[r2SCAN] γ-Mg₂GeO₄, +3.6% [001] uniaxial strain, lateral dimensions fixed: E_strain = 10.63 meV per atom, applied uniaxial stress (σ > 0 for tension) = 9.649 GPa
[DD-RSH-CAM] CsBa2TaO5 in Immm: calculated energy band gap = 5.95 eV
[r2SCAN+rVV10] rhombohedral Br6 Mo1 Na2 in R3̄, uniaxial [112̄0] strain of -1.5%: average volume per atom = 28.2 Å3/atom
[r2SCAN+SOC] orthorhombic ordered Sr₀.₅Ca₀.₅Br₂ in Cmmm: E_f = -2.46 eV per atom
[PBEsol] K4H3F in I4/mmm: average volume per atom = 20.9 Å3/atom
[PET-OMat-S (machine-learned potential)] tetragonal Mg1 Rh4 Zn3 Zr4 in I4mm, uniaxial [001] strain of -0.8%: average volume per atom = 17.0 Å3/atom
[PBEsol] tetragonal Ge4 Ir1 Pt1 in P4/mmm: lowest optical phonon frequency at Γ (imaginary shown as negative) = 93.40 cm⁻¹
[TM] tetragonal Al1 Ru1 Ti1 in I4mm, [110], [001] shear strain component = +2.25%: density of states N(E) averaged over approximately E_F ± 0.2 eV = 0.802 states/eV per atom, mean Fermi velocity ⟨v_F⟩ = 2.065 10⁵ m/s, degree of spin polarisation around E_F = -2.48 %, largest atomic spin magnetic moment = 0.462 μ_B, E_strain = 2.487 meV per atom, shearing stress = 2.422 GPa
[PET-OMat-S (machine-learned potential)] cubic Au2 Ga1 Mn1 in Fm3̄m: modulus of rigidity (Hill average) = 13.61 GPa, E_VRH = 39.14 GPa, C11 = 107.8 GPa, C12 = 104.3 GPa, C44 = 37.35 GPa, polycrystalline Poisson's ratio ν (Hill average) = 0.438
[LDA] cubic Co1 Nb1 Pb1 in F4̄3m, keeping the NbIrPb lattice: calculated direct band gap = 1.160 eV
[WC] tetragonal Ag1 Ga2 Li1 S4 in I4̄2m (remark: without LO-TO splitting): top zone-centre optical mode = 411 cm⁻¹
[LDA] epsilon-Fe2N-type V₂C: average volume per atom = 10.4 Å3/atom; vs observed: V2C (Pbcn): volume 10.99 Å³/atom (diffraction)